BaSr$_3$Hf$_4$O$_{12}$ (Amm2) / optB86b-vdW / mean electron mass 0.58 m_e
open-framework silicon (Si24), under uniaxial strain of -0.8% in the [001] direction / GGA-PBEsol / mean electron mass 0.27 m_e; vs experiment: unstrained Si (Fd-3m): electron mass = 0.26 mₑ (a conductivity mass)
C$_8$H$_8$Br$_4$ (P2$_1$/c) / HSE06+D3 (remark: doubtful) / mean electron mass 2.16 m_e
Si$_2$ZrGeO$_8$ (I-42m) / GGA-PBEsol / mean electron mass 0.36 m_e
tetragonal CHN, pressure: 2 GPa / r²SCAN+D4 / mean electron mass 1.35 m_e
Sr$_2$ZrTiO$_6$ (P2$_1$/c) / r²SCAN / mean electron mass 0.76 m_e
MoInO$_4$ (Cmmm) / MS2 (remark: doubtful) / mean electron mass 1.30 m_e
Ba$_2$LaTaO$_6$ (R-3), under uniaxial strain of +1.5% in the [1-100] direction / HSE (remark: doubtful) / mean electron mass 0.72 m_e